First-principles data

compound & symmetry & experimental value & method & remark & magnetic moment [μ_B/atom] \\
\hline
CsCr(SO4)2 & C2/m & CsCr(SO4)2 (P-3): saturation moment per atom 0.25 μB (powder, 1.8 K, magnetisation against field) & r2SCAN+U & the magnetic order is undecided & 0.25 \\
tetragonal GeAsTe$_{2}$ & P4/mmm & - & r2SCAN+rVV10 & - & 0.00 \\